DFT results

When unstrained Nb (Im-3m) is measured, the plasma energy is 7.21 eV (from infrared Drude fit, optical), the plasma energy is 7.91 eV (from infrared Drude fit, optical) and the product of resistivity and mean free path is 3.7 10⁻¹⁶ Ω m² (the empirical constant of Goodman and Kuhn). According to GGA-PBE, Nb (space group Im-3m, cubic) (+1.5% biaxial strain in the (001) plane, other dimensions held) has a DOS within ~0.2 eV of E_F of 1.546 states/eV per atom, a mean Fermi speed of 5.489 10⁵ m/s, a direction-averaged ω_p of 9.109 eV, an intraband plasma energy for polarisation parallel to the basal plane of 9.063 eV, an intraband plasma energy for polarisation parallel to the c axis of 9.200 eV and an orientation-averaged ρλ product of 3.930 10⁻¹⁶ Ω m².
In the lab, GaSb (F-43m) at ambient pressure shows a bulk modulus of 57 GPa. According to GGA-PBEsol, zinc-blende GaSb (space group F-43m, cubic) (at 4 GPa) has a bulk elastic modulus of 71 GPa.